Simulation summary

- Ba5Si8O21 (C2/c): PBE0, of the electrons alone, at long wavelengths birefringence 0.022, refractive index 1.604
- FeAl(BO3)2 (C2): r2SCAN+U largest atomic moment 4.05 μB, magnetisation 0.00 T, lead of parallel spins over the best other order -49 meV per magnetic atom
- Mg2ZnAs2 (I41/acd): r2SCAN volume 22 Å³ per atom
- PtHfO4 (Imma): r2SCAN energy above competing phases 49 meV/atom
- K2MgS2(110) surface (Ibam): r2SCAN surface energy 0.3 J/m²
- K2Hf3O6(O2) (C2/m): HSE06, of the electrons alone, at long wavelengths birefringence 0.135, refractive index 1.678
- Ti4TaN5 (R3m): r2SCAN bulk modulus 307 GPa
- TlY2Cu3O6 (C2/m): r2SCAN+U computed band gap 1.5 eV
- YGaPb8 (Cmmm): r2SCAN volume 29 Å³ per atom
- Ga2As2Te5 (P-3m1): rev-vdW-DF2 formation energy -0.1 eV per atom
- RuP4 (P41212): r2SCAN volume 16 Å³ per atom; vs experimental value: RuP4 (P-1): volume 15.44 Å³/atom (diffraction)
- MgHf(BO3)2 (R-3), temperature: 300: Boltzmann equation in r2SCAN mean lattice thermal conductivity at 300 K by the Boltzmann equation in r2SCAN 9.24 W/(m K), lattice thermal conductivity in its worst direction at 300 K by the Boltzmann equation in r2SCAN 7.79 W/(m K), ratio of the best direction's lattice thermal conductivity to the worst's at 300 K by the Boltzmann equation in r2SCAN 1.28, mean width of the phonons, as a share of their frequency, at 300 K by the Boltzmann equation in r2SCAN 1.22 %, share of the lattice thermal conductivity that is tunnelling between modes at 300 K by the Boltzmann equation in r2SCAN 2.94 %
- CoNiBe2 (Pmc21): r2SCAN largest atomic moment 1.46 μB, magnetisation 0.00 T, size of the spin polarisation at Fermi level 0.00 %, lead of parallel spins over the best other order -41 meV per magnetic atom
- GaAlN2 (Pna21): r2SCAN+rVV10 computed band gap 3.6 eV
- MgNi2Si (Fm-3m): PBEsol volume 12 Å³ per atom
- BaSrMg4N4 (P-3m1): HSE06 computed band gap 2.0 eV
- Re4Al3 (I4/mmm): a learned potential, at 300 K with vibrations, on a structure that the potential relaxed and DFT didn't volume at 300 K with vibrations by a learned potential 14.18 Å³ per atom
- NaMgBi (Pbca): r2SCAN volume 28 Å³ per atom
- SnSbTe (P4/nmm): r2SCAN+rVV10, from the optical spectrum plasma energy of the free electrons 6.04 eV
- TeSeO4 (P42/m), (201) surface: r2SCAN+rVV10 ionization energy 7.5 eV
- pyrite-type PtAs2: Boltzmann transport with scattering in proportion to the density of states (r2SCAN's bands fitted to HSE06's, with spin-orbit coupling) Seebeck coefficient with 10²¹ electrons per cm³ at 600 K, with scattering in proportion to the density of states 28 μV/K, Seebeck coefficient with 10²¹ holes per cm³ at 600 K, with scattering in proportion to the density of states 20 μV/K
- MgSb2Se4 (R-3m): r2SCAN bulk modulus 27 GPa
- Y2GeI2 (R-3m), temperature: 900, bands: hse06, carriers: electrons, doping: 19: AMSET without the carriers' screening of phonons (r2SCAN's bands fitted to HSE06's, with spin-orbit coupling) Seebeck coefficient with 10¹⁹ electrons per cm³ at 900 K by AMSET -356 μV/K, peak power factor with electrons at 900 K by AMSET 30.8 μW/(cm K²), peak power factor with electrons at 900 K by AMSET along the best axis 46.1 μW/(cm K²), ratio of the best axis's peak power factor with electrons at 900 K by AMSET to the worst axis's at that doping 184.5, peak figure of merit with electrons at 900 K for an assumed lattice 1.43
- MgHf2CoNi2Sb3 (P3m1): r2SCAN volume 18 Å³ per atom
- CoNi2Be3(01-12) surface (P-3m1), non-spin-polarized: r2SCAN work function 5.0 eV
- Zn3Ni13O16 (Im-3m): r2SCAN+U formation energy -1.3 eV per atom
- Tl2Pb2ZrTe5 (P41): r2SCAN+rVV10 density 7.71 g/cm³, energy above competing phases 25 meV/atom, cohesive energy 3.55 eV/atom
- Sr3LaNi4H12 (Im-3m): r2SCAN, from the optical spectrum plasma energy of the free electrons 4.19 eV
- AgZnAuSiTe4 (I-4), temperature: 600, bands: hse06, carriers: holes, doping: 19: AMSET without the carriers' screening of phonons (r2SCAN's bands fitted to HSE06's, with spin-orbit coupling) mobility of holes at 600 K by AMSET 49 cm²/(V s), mobility of holes at 600 K by AMSET along the second-best axis 44 cm²/(V s), share of polar phonons in the pure crystal's scattering of holes at 600 K 93 %, rate at which polar phonons scatter holes in the pure crystal at 600 K 72.9 per ps, mobility with 10¹⁹ holes per cm³ at 600 K by AMSET 40 cm²/(V s), conductivity with 10¹⁹ holes per cm³ at 600 K by AMSET 65 S/cm
- AlSb3O6 (P21): Meep, on r2SCAN+rVV10 with the gap of HSE06 wire-grid extinction ratio at 193 nm 41.0 dB, wire-grid transmittance at 193 nm 28 %
- Hg2ZnTe3 (Cc): r2SCAN with the gap of HSE06, with independent particles film's extinction coefficient k at 248 nm 1.76, film's refractive index n at 248 nm 2.46
- Rb3Y2ScSe3S3 (C2/m): r2SCAN density 4.02 g/cm³, energy above competing phases 16 meV/atom, cohesive energy 4.61 eV/atom